zinc tin trioxide in No. 12, [100], [010] shear strain component = +2.25% by HSE06@PBE -> calculated smallest direct gap 2.363 eV [experiment: unstrained ZnSnO3 (R-3): optical gap = 3.7 eV (at an unstated temperature, by optical absorption)]
nitrate of potash phase IV, (001) plane strained biaxially by +3% by HSE06@PBE -> calculated smallest direct gap 5.081 eV
potassium tantalum niobium oxide K2TaNbO6 in No. 123, -2.4% [001] uniaxial strain by HSE06 -> calculated smallest direct gap 3.313 eV
ordered Zr0.5Ti0.5O2 in No. 65, (001) plane strained biaxially by +2% by r²SCAN -> calculated smallest direct gap 2.578 eV [experiment: unstrained Zr0.5Ti0.5O2 (alloy, Pbcn): band gap = 3.65 eV (diffuse reflectance at room temperature)]
cadmium zinc oxide CdZn2O3 in No. 8, (001) plane strained biaxially by +3.6% by GGA-PBEsol (remark: doubtful: the gap is so narrow that the bands may be crossed or inverted) -> calculated smallest direct gap 0.064 eV
scandium orthoniobate in No. 115 by GGA-PBE -> calculated smallest direct gap 2.137 eV [experiment: ScNbO4 (P2/c): optical gap = 4.8 eV (from a fit with excitons, not a Tauc plot, at room temperature, by diffuse reflectance, on a powder)]
ordered In0.5Al0.5N in No. 156, lattice fixed to that of GaAlN2 by GW (G0W0@PBE) -> calculated smallest direct gap 2.609 eV [experiment: In0.5Al0.5N (alloy, wurtzite, P63mc): optical gap = 2.56 eV (film, sputtered on sapphire, degenerate n-type 10^20-10^21 cm-3, Burstein-Moss shifted)]
indium pyrosilicate in No. 12, (100) plane strained biaxially by +3% by r²SCAN -> calculated smallest direct gap 3.510 eV